Cs5P5Se12 (P-4): calculated and measured properties

Lattice constant c. Calculations give 7.596 Å with SCAN, 7.542 Å with rev-vdW-DF2, 7.691 Å with PBE0, 7.468 Å with DFT-PBEsol, 7.539 Å with optB86b-vdW, 7.702 Å with DFT-HSE06, 7.633 Å with DFT-r2SCAN, 7.847 Å with BEEF-vdW, 7.542 Å with r2SCAN+D3, 7.316 Å with DFT (LDA), 7.748 Å with DFT-PBE, 7.932 Å with B3LYP, 7.652 Å with AM05 and 7.507 Å with vdW-DF-cx. In the lab it is 7.546 Å (292 K, diffraction).